Calculated properties

Within isotropic Eliashberg theory in r2SCAN, Cu2ZrGa in Fm-3m (spin-orbit: if heavy) is found to have a superconducting transition temperature from isotropic Eliashberg theory of 0.6 K.
Within r²SCAN, In2 O7 Ti2 in Pnma is found to have a mean atomic volume of 11.2 Å3/atom.
Al4 Si2 Th1 in Cmmm was studied in r²SCAN, where its mean atomic volume equals 17.8 Å3/atom.
Within r²SCAN, Al1 Ga3 U2 in P63/mmc is found to have a net magnetization of 0.00 μB/atom.
powellite (CaMoO4) (temperature: 300) was studied in Boltzmann equation in the hybrid HSE06, where its average lattice thermal conductivity at 300 K from the Boltzmann transport equation (HSE06) equals 2.89 W/m·K, its HSE06 Boltzmann-transport lattice thermal conductivity κl along the poorest-conducting direction at 300 K equals 2.67 W/m·K, its κL,max/κL,min at 300 K (HSE06, BTE) equals 1.12, its phonon ⟨Γ/ω⟩ at 300 K (HSE06, BTE) equals 2.78 % and its wave-like tunneling fraction of κL at 300 K from the Boltzmann transport equation with HSE06 equals 12.94 %. In experiments on it, the thermal conductivity is 3.97 W/(m K) (298 K).
Within GGA-PBEsol, Co1 Si2 Y2 in C2/m is found to have a theoretical density of 5.33 g cm⁻³, an energy above the convex hull of competing phases of 20 meV atom⁻¹ and a density of states at the Fermi level of 0.93 per eV per atom.
tetragonal TlSe in I4/mcm was studied in r2SCAN+rVV10, where its largest eigenvalue of κ_lat (r2SCAN, phonon BTE, T = 300 K) equals 0.94 W/m·K.
Mo1 Ta1 Ti1 in C2/m was studied in the Boltzmann equation for a metal (r2SCAN, scaled by Ziman's formula, with PBEsol's spin-orbit correction), where its Ziman resistivity ρe-ph at T = 77 K (r²SCAN plus SOC correction, if any) equals 4.71 μΩ·cm.
Within r²SCAN, a (011)-oriented Ag3 Ba3 In1 surface in Cmcm is found to have an electron work function of 2.36 eV.
Within r²SCAN, Ge2 Mg1 Ni2 Sc1 in P21/m (no spin) is found to have a heat of formation of -0.61 eV per atom.
Cu1 Ge1 N1 O1 in Pmc21 was studied in r²SCAN, where its shear modulus G equals 48 GPa and its modulus of elasticity in tension equals 119 GPa.
Bi1 In1 Te1 in P-3m1 (temperature: 300) was studied in r2SCAN+rVV10, where its 4-phonon to total scattering rate ratio for heat-carrying modes (phonon BTE, r2SCAN, 300 K) equals 25.7 % and its thermal-conductivity-weighted median phonon mean free path at 300 K from r2SCAN BTE calculations equals 37.4 nm.
Ga2 Mg1 Y2 in P4/mbm was studied in linear response in r2SCAN, where its electron-phonon coupling parameter λel-ph equals 0.39.
Within Boltzmann equation in r2SCAN, O6 Pb1 Ti2 in C2/m is found to have a relative coherence contribution to the lattice thermal conductivity at 300 K (BTE, r2SCAN) of 8.80 %, a ratio of maximum to minimum directional lattice thermal conductivity at 300 K from the Boltzmann transport equation with the r2SCAN functional of 1.50, a minimum over directions of the lattice thermal conductivity κl at 300 K from r2SCAN Boltzmann transport of 4.78 W/m·K, a mean relative phonon linewidth at 300 K (BTE, r2SCAN) of 3.06 %, a mean κ_lat at T = 300 K obtained by solving the phonon Boltzmann equation with r2SCAN force constants of 5.70 W/m·K and a direction-averaged κL (r2SCAN, 300 K, 20 nm grains) of 3.06 W/m·K.
Within r2SCAN+rVV10, betaII-Li3VO4 is found to have a heat of formation of -2.58 eV per atom.
Within r²SCAN, Mn1 Ni4 Zn3 in I4/mmm is found to have a photon-energy span of the hyperbolic band of 0.00 eV, a C* of 7, a L* of 81, a CIELAB red–green component of 0.00, a CIELAB b* of 7 and a smallest principal value of ħω_p of 3.88 eV.
Within r²SCAN, a (102)-oriented Ga1 In1 N2 surface in I-42d is found to have an E_vac − E_VBM of 5.55 eV.
CaB2C2 in I4/mcm was studied in HSE, where its calculated min. direct gap equals 1.68 eV.
Within r2SCAN, from the optical spectrum, PrNi2Bi2 in P4/nmm is found to have a plasma frequency ωp of the free electrons of 3.81 eV.
CeThN2 in R-3m was studied in r²SCAN, where its shear modulus G equals 84 GPa and its modulus of elasticity in tension equals 210 GPa.
F8 Fe3 Li2 in P4332 (temperature: 300, grain: 20) was studied in Boltzmann equation in r2SCAN+U (remark: without scattering by spins), where its r2SCAN+U BTE lattice thermal conductivity κ_lat at 300 K, averaged over x, y and z equals 2.87 W/m·K, its lattice thermal conductivity along the least conductive direction at 300 K (BTE, r2SCAN+U) equals 2.87 W/m·K, its r2SCAN+U Boltzmann-transport phonon thermal conductivity anisotropy factor (highest/lowest direction) at T = 300 K equals 1.00 and its average κ_lat (r2SCAN+U, 300 K, grain size 20 nm) equals 1.53 W/m·K.
K1 S8 Zr5 in C2/m was studied in r2SCAN, from the optical spectrum, where its plasma frequency ωp of the free electrons equals 1.44 eV.
beta-TaON was studied in QSGW with the vertex, where its vertex-corrected QSGW band gap equals 3.47 eV and its smallest direct gap in vertex-corrected quasiparticle self-consistent GW equals 3.72 eV. When TaON (P21/c) is measured, the band gap is 2.5 eV and the smallest direct gap is 2.67 eV (powder, optical).
In3 Se4 in R-3m was studied in r²SCAN, where its spread of the SC gap Δ(k) over the FS (r2SCAN, incl. any SOC correction) equals 59 %, its defect-free London length λL calculated with r2SCAN, including the spin-orbit correction if any equals 78 nm, its ξ0 (clean limit, r2SCAN + any SOC correction) equals 363 nm, its electron–phonon coupling constant times mean square phonon energy (r2SCAN, including any spin–orbit correction) equals 60 meV² and its ωln equals 6.5 meV.